Calculated properties

Calculations on ordered Cd0.5Zn0.5GeAs2 [I-4] (-0.8% uniaxial strain along [001]) with HSE yield a V/N of 24.0 Å³/atom. Calculations on F6 Tl1 U1 [R-3] with PBEsol+U yield a V/N of 17.4 Å³/atom. Calculations on BiNbSe4 [Pnna] with GGA-PBEsol yield a V/N of 25.5 Å³/atom. With r²SCAN, we obtain for Co4 Cu3 Ni5 [Pmm2] (at 15 GPa) a V/N of 10.2 Å³/atom. With r²SCAN+D3(BJ), we obtain for As4 Te5 [P2_1/m] (at 0.5 GPa) a V/N of 31.9 Å³/atom. With DFT-LDA, we obtain for Pt3Rh3Al2 [Pmmm] a V/N of 13.7 Å³/atom. Calculations on Mg1 Se1 Te2 Zn2 [P3m1] with r²SCAN yield a V/N of 27.9 Å³/atom. Calculations on Ir1 Mo1 O5 [Pmma] with PET-MAD-S 1.6 (machine-learned potential) yield a V/N of 11.5 Å³/atom. With GGA-PBEsol, we obtain for Nb1 Ni5 [C2/m] a V/N of 11.4 Å³/atom. Calculations on TiGe3 [Cmcm] with rVV10 yield a V/N of 17.7 Å³/atom. With r²SCAN, we obtain for C3 Hf3 N1 Nb1 [Amm2] a V/N of 11.9 Å³/atom. With r²SCAN, we obtain for Ir2 Pd1 Si2 [P-3m1] a V/N of 14.4 Å³/atom. Calculations on Ba3IrO6 [C2/m] (-1.2% biaxial strain in the (010) plane) with HSE yield a V/N of 16.6 Å³/atom. Calculations on Fe1 Ni2 Pt3 [Cmmm] with r²SCAN yield a V/N of 13.4 Å³/atom. In the lab, Au1 C2 K1 N2 (R-3) shows a volume of 22.41 Å³/atom (diffraction). Calculations on Au1 C2 K1 N2 [R-3m] with HSE (remark: doubtful: two programs disagree under PBEsol) yield a V/N of 24.8 Å³/atom. Calculations on In2 Ni1 Pd1 [Pmm2] (-0.5% biaxial strain in the (001) plane) with HSE yield a V/N of 16.3 Å³/atom. Calculations on Ag1 Cr6 Se8 [R-3] with r²SCAN yield a V/N of 18.3 Å³/atom. With r²SCAN, we obtain for Ba1 Mo2 O4 [I4_1/amd] a V/N of 14.4 Å³/atom. Calculations on Mg1 Pd2 Zr1 [P4/mmm] with r²SCAN yield a V/N of 17.4 Å³/atom. Calculations on Co2 Fe6 Ni1 Pt3 [Amm2] (+1.5% biaxial strain in the (100) plane) with EAM (force field) yield a V/N of 12.0 Å³/atom. With GGA-PBEsol, we obtain for ordered NiVSe1.5S1.5 [Pm] a V/N of 15.8 Å³/atom. Calculations on Ca4 O5 Pb1 [I4] with r²SCAN yield a V/N of 14.7 Å³/atom. Calculations on Ag2 Ge2 Sm1 [I4/mmm] with GGA-PBEsol yield a V/N of 19.8 Å³/atom. Calculations on Hf1 O3 Sr1 [Cmcm] (+2% uniaxial strain along [100]) with HSE yield a V/N of 21.2 Å³/atom.